How well do first-principles methods describe CaAuSb (P63/mmc)?

Lattice constant a. Calculations give 4.628 Å with PBEsol. Measurements give 4.606 Å (diffraction).

Lattice constant c. Calculations give 8.019 Å with PBEsol. Experiment gives 7.789 Å (diffraction).

Volume. Calculations give 23.87 Å³/atom with LDA, 24.7 Å³/atom with PET-OMAD-S (machine-learned potential), 26.17 Å³/atom with PBE, 25.11 Å³/atom with r2SCAN+rVV10, 25.63 Å³/atom with r2SCAN and 24.79 Å³/atom with PBEsol. Experiment gives 23.85 Å³/atom (diffraction).